Calculated properties

DFT (PBEsol) run on O2 Zr1 (P42/nmc, #137), (001)-plane biaxial strain: -2.4% finished: volume per atom = 10.7 Å³/atom [experiment: unstrained O2 Zr1 (P42/nmc): volume 11.13 Å³/atom (diffraction)]
DFT (PBE) run on LiBeAs (P4/nmm), -2% uniaxial strain along [100] finished: CBM effective mass = 0.30 mₑ
DFT (r2SCAN) run on ordered Ga0.5Al0.5N (P3m1, #156) finished: directional harmonic mean hole mass ⟨1/mh*⟩⁻¹ = 0.717 mₑ
PET-OMat-S (machine-learned potential) run on La1 Rh3 (R-3m, #166), 3 GPa finished: volume per atom = 18.0 Å³/atom [experiment: La1 Rh3 (R-3m) at ambient pressure: volume 18.06 Å³/atom (diffraction)]
hybrid DFT (HSE06) run on As1 Bi2 Sb1 Se3 Te3, atomically thin sheet (remark: doubtful) finished: ionisation energy = 5.74 eV
DFT (r2SCAN) run on As1 Ni3 O8 V1 (C2/m, #12) finished: net magnetization = 0.46 μB/atom
DFT (PBE) run on Ag1 Au4 Ga1 La2 (R-3m, #166) finished: near-Fermi-level density of states (DOS, window half-width ≈ 0.2 eV) = 0.513 states/eV per atom
DFT (PBE) run on Ge1 O4 Pb1 (Cmmm, #65) finished: min. optical phonon freq. at Γ (imag. as negative) = 48.05 cm-1